Computed values

W10O29 (P2/m); LDA; mean atomic volume 13.5 Å3/atom [lab value: volume = 13.67 Å³/atom (diffraction)]
Heusler Ni<sub>2</sub>HfAl; PBE0; lattice constant a 6.053 Å [lab value: a = 6.08 Å]
3C-SiC (F-43m); LDA; NAC-corrected ω<sub>max</sub> at Γ 973 cm^-1; LO(Γ) frequency 973 cm^-1 [lab value: zone-centre LO phonon = 972 cm⁻¹ (3C, bulk value)]
double perovskite Sr<sub>2</sub>YNbO<sub>6</sub>; HSEsol; calculated bandgap energy 4.95 eV [lab value: band gap = 3.9 eV (powder, diffuse reflectance)]
kyawthuite (BiSbO<sub>4</sub>) (C2/c); RPBE (remark: the highest polar mode's); TO phonon wavenumber at the Brillouin zone centre 626 cm^-1
Sr3Cu2Sc2O5S2 (I4/mmm); AM05; mean atomic volume 15.0 Å3/atom [lab value: volume = 15.42 Å³/atom (diffraction)]
L12 FeNi<sub>3</sub> (Pm-3m); OFR2; lattice constant a 3.495 Å [lab value: a = 3.54 Å (L1_2)]
wurtzite-derived BeSiN<sub>2</sub>; BLYP; E<sub>form</sub> -1.19 eV per atom
hübnerite (MnWO₄); HSEsol (remark: of the electrons alone, at long wavelengths); refractive index 2.20; optical anisotropy Δn 0.146 [lab value: refractive index = 2.22 (huebnerite, at 589 nm), size of the birefringence = 0.13 (hübnerite, single crystal, at 589 nm)]
cubic MnGa<sub>4</sub> (Im-3m); r2SCAN+D4; lattice constant a 5.543 Å [lab value: a = 5.596 Å (cubic PtHg4 type, 300 K, powder X-ray diffraction)]
portlandite (Ca(OH)<sub>2</sub>); r2SCAN+D3; C<sub>33</sub> 54.6 GPa; C<sub>44</sub> 14.9 GPa; C<sub>66</sub> 38.2 GPa [lab value: C33 = 35.4 GPa (single crystal, Brillouin scattering), C44 = 12 GPa (single crystal, Brillouin scattering), C66 = 31.55 GPa (portlandite)]
monoclinic GdCd<sub>4</sub>O(BO<sub>3</sub>)<sub>3</sub> (Cm); RPBE; mean atomic volume 13.0 Å3/atom [lab value: volume = 12.04 Å³/atom (293 K, diffraction)]